DFT results

MACE-MPA-0 (machine-learned potential) gives Cd4Se3Te in Cm (+2.4% biaxial strain in the (100) plane, other dimensions held) a ΔE vs. the undeformed cell of 9.632 meV atom⁻¹ and an average in-plane stress (σ_xx + σ_yy)/2 (tensile > 0) of 1.921 GPa.
PET-OMat-S (machine-learned potential) predicts that Mn2RuAuSb2 in P-4m2 (+3% uniaxial strain along [110]) has a ΔE vs. the undeformed cell of 3.609 meV atom⁻¹ and an axial stress under uniaxial loading (tensile positive) of 1.936 GPa.
r2SCAN gives KAgCl3 in R-3c (+1.6% biaxial strain in the (0001) plane) an out-of-plane strain normal to (0001) of -1.942 %.
r2SCAN gives Zr9Pd11 in I4/m (at 16 GPa) a dilatation ΔV/V of -8.613 %.
mBJ predicts that orthorhombic CTe2 (carbon ditelluride) in Pnma has an electron effective mass of 0.94 m_0.
PBEsol gives Zr2SC MAX phase a density of electronic states g(E) within roughly 0.2 eV on either side of the Fermi level of 0.188 states/eV per atom.
PBEsol predicts that AgTlGeF6 in F-43m (remark: without LO-TO splitting) has a highest Γ-point phonon frequency of 571 1/cm.
r2SCAN predicts that Hg6Zn4Se2TeS7 in Pm has a mean Hg-site bond distance (CN = 4) of 2.607 Å.
MACE-MPA-0 (machine-learned potential) gives monoclinic Ba3IrO6 in C2/m a lowest optical phonon frequency at Γ (imaginary shown as negative) of 65.96 1/cm.
r2SCAN predicts that hexagonal Mn3Ge (+1.5% uniaxial strain along [0001], other dimensions held) has a density of electronic states g(E) within roughly 0.2 eV on either side of the Fermi level of 0.740 states/eV per atom, a maximum local spin moment of 3.554 Bohr magnetons, a ΔE vs. the undeformed cell of 1.738 meV atom⁻¹ and an axial stress under uniaxial loading (tensile positive) of 2.164 GPa. Experimentally, unstrained Mn3Ge (hexagonal, breathing kagome, P63/mmc) has an ordered moment of 2.2 μB (for Mn, 10 K, polarized neutron diffraction).
r²SCAN+rVV10 gives tetragonal HgBr (mercury(I) bromide) in I4/mmm an electron effective mass of 0.35 m_0.
r2SCAN predicts that tetragonal Ba4Zn6AlTlSn8 in I-42m has a calculated band-gap energy of 0.0 eV.
r2SCAN predicts that CdHgZn2Te2Se2 in P1 has a formation energy per atom of -0.6 eV/atom.
MGGAC gives trigonal Ni2CuIn2 in P-3m1 (-1.5% biaxial strain in the (0001) plane) a density of electronic states g(E) within roughly 0.2 eV on either side of the Fermi level of 0.553 states/eV per atom.
rVV10 predicts that CBr3F3Ge in C2/m (at 3 GPa) has an average volume per atom of 20 Å3/atom.
HSE06 predicts that tetragonal CrAl4 in I4/m (spins ferromagnetic) has a density of electronic states g(E) within roughly 0.4 eV on either side of the Fermi level of 0.255 states/eV per atom, an electron spin polarization in an energy window around E_F of -5.17 % and a maximum local spin moment of 0.883 Bohr magnetons.